Computed values

[r²SCAN] tetragonal MgPt2Ga (space group P4/mmm, no. 123): ΔE_f = -0.8 eV atom⁻¹
[r²SCAN] monoclinic Rb3MoN3 (space group C2/m, no. 12): cell volume per atom = 22 Å3/atom
[a constant relaxation time in r2SCAN with spin-orbit coupling] rhombohedral Y2SiCl2 (space group R-3m, no. 166), temperature: 600: Seebeck coefficient S at 600 K and zero doping = -224 μV K⁻¹
[r²SCAN] chalcopyrite ZnSnAs2: ΔE_f = -0.3 eV atom⁻¹ [measured: formation enthalpy -58.6 kJ/mol]
[r2SCAN+rVV10] rhombohedral CaPb2As2 (space group R-3m, no. 166): D_calc = 7.06 g/cm3, formation energy ΔE_cp relative to the most competing phases = -83 meV per atom, cohesive energy (E_coh) = 3.56 eV atom⁻¹, DOS(E_F) = 0.02 per eV per atom
[r²SCAN] hexagonal UCo3B2 (space group P6/mmm, no. 191): cell volume per atom = 11 Å3/atom [measured: volume 10.89 Å³/atom (diffraction)]
[r²SCAN] trigonal In3SiTe2 (space group P-3m1, no. 164): spectral width of the hyperbolic region = 0.00 eV, chroma C* = 4, L* value = 81, color coordinate a* = -2, CIELAB b* = -3, plasma energy (minimum over polarisation directions) = 4.83 eV
[r²SCAN] orthorhombic LaScO2S (space group Amm2, no. 38): ΔE_f = -3.3 eV atom⁻¹
[r²SCAN] orthorhombic ordered Ge0.5Si0.5O2 (space group Cmcm, no. 63): ΔE_f = -2.3 eV atom⁻¹
[derived from VASP (r2SCAN) and from harmonic phonons (PBEsol)] BaHoCu2O5 (space group P4/mmm): PBEsol harmonic phonon heat capacity per unit volume at 298 K = 2.86 MJ/(m³·K)
[r2SCAN, from the optical spectrum] tetragonal SrPd2Cd2 (space group I4/mmm, no. 139): ω_p,intra = 4.94 eV
[r2SCAN+rVV10] In2HSe3I (space group Cm): calculated min. direct gap = 0.96 eV